InFeRh4Al2 [P4/mmm] by DFT (r2SCAN) (remark: not the ground state) => DOS within ~0.2 eV of EF 0.476 states/eV per atom, spin polarization P close to the Fermi level -35.68 %, G_VRH 80.66 GPa, Young's modulus E in the Hill approximation 213.6 GPa, single-crystal elastic constant C11 325.7 GPa, single-crystal elastic constant C12 117.5 GPa
Fe5CoGa2 [Pbam, orthorhombic] by BEEF-vdW (remark: doubtful: it includes the strain energy of another functional's geometry) => ΔEf -0.12 eV/atom
Ba2SrIn3Si3H3 [R3] by hybrid DFT (HSE06) => volume 22.7 Å3/atom
C6H6N2OS2 [P21] by SevenNet-0+D3(BJ) (machine-learned potential) (remark: doubtful: it relaxed to a cell whose proportions differ from the given one's by over 8%) => volume 10.5 Å3/atom [experiment: volume = 11.79 Å³/atom (203 K, diffraction)]
Ag2AuAl [P4/mmm] by DFT (PBEsol) => ΘD (elastic) 222.5 K
ordered GeS0.2Se0.8 [I4/m, tetragonal] by DFT (PBEsol) => density ρ 5.636 g/cm³, average nearest-neighbour interatomic distance 2.722 Å, cell parameter a 8.716 Å, unit cell dimension c 5.515 Å, mean bond length between the Ge site and its 6 nearest neighbours 2.757 Å
C6H10BrNPbS2 [P-1, triclinic] by DFT (LDA) => mh* (harmonic average over directions) 2.696 m_e
CsAgRuCl6 [P312, trigonal] by DFT (r2SCAN) => magnetic moment 0.22 μ_B/atom